{"formula": "Pd3Ni7", "sg": "C2/m", "case": "(100) surface, 6.4 Å film", "xc": "PBEsol+DMFT", "largest persistent d-electron local moment in the paramagnet [Bohr magnetons]": 0.804, "largest instantaneous d-electron local moment [Bohr magnetons]": 1.042, "quasiparticle mass enhancement factor m*/m_b": 3.888}
{"formula": "NbW₃S₆Te₂", "sg": "P3m1", "case": "iodine incorporated on the sulfur sublattice (IS) (site 2 of 6), 1 out of 18", "xc": "rVV10", "density of electronic states g(E) within roughly 0.4 eV on either side of the Fermi level [states/eV per atom]": 0.245}
{"formula": "tellurium(IV) oxide", "sg": "C2/c", "case": "iron incorporated on the tellurium sublattice (FeTe), 1 out of 8", "xc": "rVV10", "energy of substitution [eV]": 0.54}
{"formula": "CoAl4", "sg": "I4/mmm", "case": "Si substituting for Al (12-fold site), 1 in 36", "xc": "DFT-PBEsol", "remark": "doubtful", "energy of substitution [eV]": 0.28}
{"formula": "MgZn2Se2Te", "sg": "P3m1", "case": "neutral Se vacancy (site 2 of 4), 48-atom cell", "xc": "DD-r2SCANH", "computed max. energy gap near E_F [eV]": 1.953, "computed gap between the highest occupied and lowest unoccupied levels [eV]": 1.953}
{"formula": "SrPtGe3", "sg": "I4mm", "case": "(100) surface, 9.0 Å film", "xc": "DFT-PBEsol", "remark": "doubtful", "density of electronic states g(E) within roughly 0.2 eV on either side of the Fermi level [states/eV per atom]": 0.374}
{"formula": "Ca2CoWO6", "sg": "Fm-3m", "xc": "DFT-r2SCAN", "enthalpy of formation [eV atom⁻¹]": -2.52}
{"formula": "Ca5Pb3", "sg": "P63/mcm", "case": "(10-11) surface, 13.0 Å film", "xc": "DFT-HSE06", "remark": "doubtful: it includes the strain energy of another functional's geometry", "specific surface energy [J m-2]": 0.58}
{"formula": "LiSr₂AgO₄", "sg": "P4/mmm", "case": "neutral lithium-site vacancy (VLi), 32-atom supercell, elemental reference states", "xc": "DFT-PBEsol", "formation energy [eV]": 3.77}
{"formula": "(1 0 0) ScGeSe surface", "sg": "P4/nmm", "case": "slab thickness = 11.0 Å", "xc": "r2SCAN+rVV10", "work function [eV]": 4.48}
{"formula": "HfSSe", "sg": "C2/m", "case": "sheet, 1 layer", "xc": "DFT-r2SCAN", "harmonic mean of the directional hole effective masses [m0]": 0.208}
{"formula": "D022 tantalum trialuminide", "case": "palladium incorporated on the aluminum sublattice (PdAl) (site 2 of 2), 1 out of 27", "xc": "DFT-r2SCAN", "remark": "doubtful", "energy of substitution [eV]": -0.29}
{"formula": "LaY3In2", "case": "(110) film, about 9 Å thick ({10-10} on the underlying hexagonal axes), with Ga for the outermost In", "xc": "HSEsol", "work function [eV]": 3.58}
{"formula": "rosiaite-type manganese(II) antimonate", "xc": "DFT-r2SCAN", "largest single-site spin moment (m_max) [Bohr magnetons]": 4.490, "experiment": "MnSb2O6 (trigonal chiral P321): ordered moment = 4.6 μB (for Mn, 2.6 K, neutron powder diffraction)"}
{"formula": "WGa₄", "sg": "Im3̄m", "case": "neutral tungsten on the gallium site (WGa), 25-atom supercell, W-rich conditions", "xc": "DFT-PBEsol", "formation energy [eV]": 4.53}
{"formula": "(1 1 0) FeCo₅Al₄ surface", "sg": "P4/mmm", "case": "slab thickness = 4.0 Å", "xc": "DFT-PBEsol", "mean NN distance [Å]": 2.415, "slab thickness d between the centres of the outermost atoms [Å]": 2.447, "shortest nearest-neighbor distance [Å]": 2.317}